DFT results

TaWSe4, sheet, +2.4% uniaxial strain along a shortest lattice vector | PBE | cell parameter a 3.485 Å | lattice constant b 5.862 Å | average distance from each atom to its closest neighbor 2.568 Å | geometric thickness (center to center of the outermost atoms) 3.371 Å | smallest first-neighbour distance of tantalum 2.599 Å | maximum first-shell Ta–neighbour separation r_max 2.608 Å
InBa₂NbO₆ (P4/mmm) | PBEsol (remark: doubtful: the gap is so narrow that the bands may be crossed or inverted) | calculated band gap E_g 0.08 eV
YAl4N5 (I4/m) | PBEsol | bulk modulus K 221 GPa
Li₂FeO₃ (Cmc2₁) | PBEsol (remark: doubtful: the gap is so narrow that the bands may be inverted) | conduction-band effective mass 4.22 m_e
β-Cu₂P₂O₇ | PBE (remark: doubtful) | V/N 11.5 Å³ per atom; vs observed: volume 10.91 Å³/atom (diffraction)
VMoGe₄ (Pmc2₁) | LDA | V/N 15.0 Å³ per atom
RbZnCrF6 (Imma) | r2SCAN | magnetization M 0.33 μB/atom
ordered WS₀.₅Se₁.₅ (P3m1), ε_[1-100] = -0.5%, uniaxial | PBE+D3(BJ) | calculated band gap E_g 0.81 eV
GdV₂Ge₂ (I4/mmm), in the unit cell of GdMn₂Ge₂ | LDA (VWN) | density of electronic states g(E) within roughly 0.2 eV on either side of the Fermi level 0.592 states/eV per atom | spin polarisation in the vicinity of the Fermi level 3.77 % | maximum site-projected spin moment 6.941 μB
ScNbC₂ (R-3m), (0001)-plane biaxial strain: -0.5% | AM05 | density of states at the Fermi level 0.162 states/eV per atom | mean Fermi velocity ⟨v_F⟩ 5.562 10⁵ m/s
ScAlO₃ (R32), ε_[0001] = +1.5%, uniaxial | PBEsol | calculated direct band gap 4.545 eV
W3MoSe12 (P4), at 2 GPa | PBE+D3(BJ) (remark: doubtful: the gap is so narrow that the bands may be inverted) | harmonic average of the effective mass of holes over crystal directions 0.651 m_e
Ta3NiC4 (Immm) | LAK | calculated band gap E_g 0.00 eV
CdMnTe₂ (R3m) | LDA (remark: not the ground state) | V/N 31.5 Å³ per atom
TaSnTe4 (P-6m2) | r²SCAN+rVV10 | density of electronic states g(E) within roughly 0.2 eV on either side of the Fermi level 0.771 states/eV per atom
Na₄FeO₃ (Cc), ε_[001] = +2%, uniaxial | r2SCAN | conduction-band effective mass 0.48 m_e
Zr2NiZnGe2 (Immm), -0.8% biaxial strain in the (010) plane | PBEsol | V/N 15.9 Å³ per atom
YAlN₂ (R-3m) | r2SCAN (remark: without LO-TO splitting) | highest optical phonon frequency at Γ 644 1/cm
Sr₂AgInO₄ (P4/mmm) | PW91 | calculated band gap E_g 1.16 eV
LaPd2Ge2 (I4/mmm), -3% uniaxial strain along [001] | PBEsol | V/N 18.9 Å³ per atom
Mn₃Te₄ (R-3m), in the unit cell of Pt₃Te₄ | r²SCAN+rVV10 | density of electronic states g(E) within roughly 0.2 eV on either side of the Fermi level 0.568 states/eV per atom | spin polarisation in the vicinity of the Fermi level 25.06 % | maximum site-projected spin moment 3.739 μB
MgCO3 (Pnma) | PBEsol+D3 | calculated direct band gap 4.422 eV
ordered Zn₀.₅Cd₀.₅Se₀.₅Te₀.₅ (Pmm2), ε_[010] = -1%, uniaxial | PBE+D4 | V/N 28.6 Å³ per atom
In₂GeHfO₇ (Cm), (001)-plane biaxial strain: +1.5% | PBEsol | conduction-band effective mass 0.36 m_e
hcp Co, ε_[0001] = +1%, uniaxial | PBE | magnetization M 1.60 μB/atom; vs observed: unstrained Co (P63/mmc): saturation moment per atom 1.72 μB (extrapolated to 0 K)
ordered In₀.₅Ga₀.₅Bi (P4/mmm), (001)-plane biaxial strain: +3% | MS2 | calculated band gap E_g 0.00 eV
PbSnO3 (Amm2) | LDA (remark: doubtful: it includes the strain energy of another functional's geometry) | E_f -1.67 eV atom⁻¹
Pb7GeO8 (Cm), -2% biaxial strain in the (001) plane | rev-vdW-DF2 | strain energy E_s 4.999 meV per atom | mean in-plane stress σ_∥ (positive = tensile) -2.059 GPa
LuBiIn₂O₆ (P-3m1) | MACE-MPA-0 (machine-learned potential) (remark: without LO-TO splitting) | highest optical phonon frequency at Γ 604 1/cm
Ti₆Mn₆B (Fd-3m) | PBE | V/N 13.4 Å³ per atom
NaTl (Fd-3m) | PBE | min. optical phonon freq. at Γ (imag. as negative) 57.32 1/cm
zinc blende SiC | vdW-DF-C09 (remark: doubtful: it includes the strain energy of another functional's geometry) | E_f -0.26 eV atom⁻¹; vs observed: formation enthalpy -65 kJ/mol, or -0.337 eV/atom (cubic)